Q: What does DFT-HSE06 give for LiLa2RuO6 (C2/m)?
A: The highest spin moment of any atom is 2.126 Bohr magnetons.
Experimentally, LiLa2RuO6 (P21/c) has an ordered moment of 2.2 μB (powder, for Ru, neutron diffraction).